Experimentally, Fe (Fm-3m) has a = 3.59 Å (γ, fcc). Experimentally, Fe (cubic) has a density of 7.87 g/cm³. PBEsol predicts that Fe (Fm-3m) (remark: doubtful) has an a of 3.403 angstrom, a crystallographic density D<sub>x</sub> of 9.411 g cm⁻³ and a mean distance to the closest neighbouring atom of 2.406 angstrom.
When Li2Se (Fm-3m) is measured, a = 6.02 Å (anti-fluorite, 298 K) and the density is 2.91 g/cm³. PBEsol gives antifluorite lithium selenide an a of 5.953 angstrom, a crystallographic density D<sub>x</sub> of 2.923 g cm⁻³, a mean distance to the closest neighbouring atom of 2.578 angstrom, a shortest bond length from Se to its first coordination sphere of 2.578 angstrom and a longest center-to-vertex distance in the Se coordination polyhedron of 2.578 angstrom.
r2SCAN predicts that AgAl (P2/m, monoclinic) has an a of 4.724 angstrom, a unit-cell edge length b of 2.879 angstrom, a lattice constant c of 7.226 angstrom, a crystallographic density D<sub>x</sub> of 6.835 g cm⁻³, a mean distance to the closest neighbouring atom of 2.751 angstrom and a β (conventional cell) of 91.04 deg.
In experiments on unstrained ScGa3 (cubic AuCu3-type, Pm-3m), a = 4.092 Å (powder X-ray diffraction). PBEsol gives AuCu3-type ScGa<sub>3</sub> (-0.75% isotropic strain within the (111) plane) an a of 4.039 angstrom, a crystallographic density D<sub>x</sub> of 6.404 g cm⁻³, a mean distance to the closest neighbouring atom of 2.843 angstrom, a shortest bond length from Sc to its first coordination sphere of 2.843 angstrom, a longest center-to-vertex distance in the Sc coordination polyhedron of 2.869 angstrom and a (111) out-of-plane strain of 0.582 %.
In experiments on unstrained Ti (α, hcp, P63/mmc), a = 2.95, c = 4.72 Å (phase stable below 880 C). In experiments on unstrained Ti (α, hexagonal, P63/mmc), the density is 4.5 g/cm³. PBEsol gives alpha-titanium (-1.6% isotropic strain within the (0001) plane) an a of 2.856 angstrom, a lattice constant c of 4.651 angstrom, a crystallographic density D<sub>x</sub> of 4.840 g cm⁻³, a mean distance to the closest neighbouring atom of 2.851 angstrom, a shortest bond length from Ti to its first coordination sphere of 2.851 angstrom and a longest center-to-vertex distance in the Ti coordination polyhedron of 2.856 angstrom.
PBEsol gives InBPSb (R3m, rhombohedral) (+1.5% isotropic strain within the (0001) plane) an a of 3.958 angstrom, a lattice constant c of 19.46 angstrom, a crystallographic density D<sub>x</sub> of 5.254 g cm⁻³, a mean distance to the closest neighbouring atom of 2.199 angstrom, a shortest bond length from P to its first coordination sphere of 1.951 angstrom and a longest center-to-vertex distance in the P coordination polyhedron of 1.951 angstrom.
As measured, unstrained AgInO2 (3-layer polytype, R-3m) has a = 3.276, c = 18.875 Å (powder X-ray diffraction). PBEsol predicts that delafossite AgInO2 (R-3m) (+1% biaxial strain in the (0001) plane) has an a of 3.307 angstrom, a lattice constant c of 18.73 angstrom, a crystallographic density D<sub>x</sub> of 7.153 g cm⁻³, a mean distance to the closest neighbouring atom of 2.094 angstrom, a shortest bond length from Ag to its first coordination sphere of 2.065 angstrom and a longest center-to-vertex distance in the Ag coordination polyhedron of 2.065 angstrom.
Measurements on unstrained GaP (F-43m) find a = 5.45 Å (300 K). Measurements on unstrained GaP (zinc blende, F-43m) find a density of 4.138 g/cm³. PBEsol predicts that zinc-blende gallium phosphide (F-43m, cubic) (-2% isotropic strain within the (111) plane) has an a of 5.382 angstrom, a crystallographic density D<sub>x</sub> of 4.293 g cm⁻³, a mean distance to the closest neighbouring atom of 2.325 angstrom, a shortest bond length from Ga to its first coordination sphere of 2.325 angstrom, a longest center-to-vertex distance in the Ga coordination polyhedron of 2.348 angstrom and a (111) out-of-plane strain of 0.852 %.
PBEsol predicts that VNbCN (P3m1, trigonal) has an a of 2.921 angstrom, a lattice constant c of 5.221 angstrom, a crystallographic density D<sub>x</sub> of 7.311 g cm⁻³ and a mean distance to the closest neighbouring atom of 2.102 angstrom.
Experiment gives unstrained GeTe (R3m) a density of 6.2 g/cm³. Experiment gives unstrained GeTe (rhombohedrally distorted NaCl type, R3m) a = 4.19, c = 10.6 Å. r2SCAN predicts that alpha-germanium telluride (R3m, rhombohedral) (uniaxially strained by -1% along [1-100]) has an a of 4.159 angstrom, a lattice constant c of 11.08 angstrom, a crystallographic density D<sub>x</sub> of 5.971 g cm⁻³, a mean distance to the closest neighbouring atom of 2.798 angstrom, a shortest bond length from Ge to its first coordination sphere of 2.798 angstrom and a longest center-to-vertex distance in the Ge coordination polyhedron of 3.303 angstrom.
PBEsol predicts that ordered Hf<sub>0.25</sub>Zr<sub>0.75</sub>N (I4/mmm, tetragonal) has an a of 4.539 angstrom, a lattice constant c of 9.083 angstrom, a crystallographic density D<sub>x</sub> of 9.019 g cm⁻³ and a mean distance to the closest neighbouring atom of 2.258 angstrom.
As measured, SrS (Fm-3m) has a = 6.02 Å (cubic) and a density of 3.7 g/cm³ (cubic, 288 K). PBEsol gives rock-salt SrS (Fm-3m) an a of 5.978 angstrom, a crystallographic density D<sub>x</sub> of 3.722 g cm⁻³, a mean distance to the closest neighbouring atom of 2.989 angstrom and an avg. distance from S to its 6 NNs of 2.989 angstrom.
Experiment gives unstrained NaScO2 (R-3m) a = 3.166, c = 16.27 Å (diffraction). PBEsol gives O3-NaScO<sub>2</sub> (R-3m, rhombohedral) (-1% isotropic strain within the (0001) plane) an a of 3.115 angstrom, a lattice constant c of 16.32 angstrom, a crystallographic density D<sub>x</sub> of 3.632 g cm⁻³, a mean distance to the closest neighbouring atom of 2.188 angstrom, a shortest bond length from O to its first coordination sphere of 2.113 angstrom and a longest center-to-vertex distance in the O coordination polyhedron of 2.113 angstrom.
PBEsol predicts that CuPt-ordered In<sub>0.5</sub>Al<sub>0.5</sub>P (R3m, rhombohedral) has an a of 4.007 angstrom, a lattice constant c of 19.65 angstrom, a crystallographic density D<sub>x</sub> of 3.716 g cm⁻³ and a mean distance to the closest neighbouring atom of 2.406 angstrom.
Measurements on HfC (Fm-3m) find a = 4.64 Å and a density of 12.7 g/cm³ (cubic). PBEsol predicts that rock-salt HfC (Fm-3m) has an a of 4.607 angstrom, a crystallographic density D<sub>x</sub> of 12.94 g cm⁻³, a mean distance to the closest neighbouring atom of 2.303 angstrom and an avg. distance from Hf to its 6 NNs of 2.303 angstrom.
Experiment gives BaCu2S2 (I4/mmm) a = 3.91 Å. r2SCAN gives BaCu2S2 (I4/mmm) an a of 3.888 angstrom, a lattice constant c of 12.63 angstrom, a crystallographic density D<sub>x</sub> of 5.713 g cm⁻³ and a mean distance to the closest neighbouring atom of 2.565 angstrom.